[GLLB-SC] ZrSi3C4 (#115): calculated band gap = 1.4 eV
[PBEsol+DMFT] NiSi (nickel monosilicide) (#59), +3.38% shear strain between [001] and [010]: calculated band gap = 0.0 eV [experiment: unstrained NiSi (Pnma): band gap 0 eV (a metal, no gap)]